| Compound | Symmetry | Method | Calculated band gap [eV] | expt. |
|---|---|---|---|---|
| ordered Sn$_{0.1}$Ge$_{0.9}$ | R3m | GFN1-xTB (tight binding) | 0.00 | Sn0.1Ge0.9 (alloy, Fd-3m): smallest direct gap 0.53 eV (film, 59 nm, 82 K, photovoltage spectroscopy) |